DFT results

We ran LDA on the (010) AuBiO₃ surface in Ama2 (slab thickness = 13.2 Å) and found that its ionization potential is 5.7 eV.
We ran HSE06 on a sheet of ε-InSe (2-layer) and found that its ionization potential is 6.1 eV.
We ran r2SCAN+D3(BJ) on a sheet of 2H epsilon-GaSe (number of layers: 1) and found that its ionization potential is 6.1 eV. In the lab, GaSe (P-6m2) shows an ionisation energy of 5.4 eV (ultraviolet photoemission in ultrahigh vacuum).
When the (112̄0) CaBaF₄ surface in R3̄m (slab thickness = 8.3 Å) is calculated with optB88-vdW, the ionization potential is 6.7 eV.
We ran HSE06 on the (001) baddeleyite-type TiO₂ surface in P2₁/c (slab thickness = 12.3 Å) and found that its ionization potential is 8.6 eV. As measured, TiO2 (P42/mnm) has an ionisation energy of 7.36 eV (single crystal, (001) face, photoelectron spectroscopy).
When the (10-10) surface of cinnabar CdTe in P3121 (17.0 Å film) is calculated with PBE+D3, the ionization potential is 4.7 eV. In the lab, CdTe (F-43m) shows an ionisation energy of 5.78 eV.
We ran PBE on the (110) surface of Ga2Al2PN3 in Fmm2 (7.2 Å film) and found that its ionization potential is 4.3 eV.
We ran LDA on the (11-20) surface of Mg2SSe in R3m (18.2 Å film) and found that its ionization potential is 6.4 eV.